Simulation summary

We ran PBEsol on tetragonal Zr2SrBaO6 (P4/mmm) (+4.5% [100]/[001] shear strain) and found that its energy relative to the unstrained cell is 7.032 meV/atom and its shear stress is 3.495 GPa. When PbSnS2 (R-3m) is calculated with B3PW91, the calculated smallest direct gap is 0.740 eV. We ran r²SCAN+SOC on cubic TaNaO3 (+1.5% [110]/[001] shear strain) and found that its energy relative to the unstrained cell is 0.735 meV/atom and its shear stress is 1.284 GPa. We ran LDA on tetragonal Pd4CaBaP4 (I4/mmm) (remark: doubtful: it includes the strain energy of another functional's geometry) and found that its energy of formation is -0.8 eV/atom. When cubic AlB3N4 (P-43m) (+1.5% axial strain in the [111] direction) is calculated with HSE06@PBE, the calculated band gap is 4.9 eV. We ran PBE on Ir2Co3 (Immm) (-0.75% biaxial strain in the (001) plane) and found that its longest distance from Co to its first shell of neighbours is 2.774 Å and its strain normal to the (001) plane is 0.568 %. When monoclinic Hg5CdTe6 (C2) is calculated with LDA (remark: without LO-TO splitting), the top optical phonon is 174 cm-1. When monoclinic WO3 (P21/c) (+4.5% biaxial strain in the (001) plane, other dimensions held) is calculated with PBE, the calculated band gap is 1.7 eV. Measurements on unstrained WO3 (P21/c) find a band gap of 2.76 eV. We ran GW (G0W0 from PBE) on zinc-blende ZnS (F-43m) and found that its calculated band gap is 3.2 eV. When it is measured, the band gap is 3.6 eV (sphalerite). When triclinic Ti2SiGeN4O2 (P1) (+1% (001) biaxial strain) is calculated with PBEsol, the calculated band gap is 2.5 eV. When B2 AlRu (Pm-3m) is calculated with MACE-MPA-0 (machine-learned potential), the volume is 14 Å³/atom. Experimentally, it has a volume of 13.39 Å³/atom (diffraction). We ran rev-vdW-DF2 on tetragonal TiHfPb2O6 (P4mm) (remark: doubtful) and found that its mean electron mass is 1.04 m_e.